{"formula": "Sr2CaGa3Ge3H3", "sg": "R3, no. 146", "xc": "GGA-PBEsol", "atomic volume [Å³ per atom]": 18.0}
{"formula": "AgAl", "sg": "R-3m, no. 166", "xc": "GGA-PBE", "atomic volume [Å³ per atom]": 17.0, "experiment": "volume 17.18 Å³/atom (diffraction)"}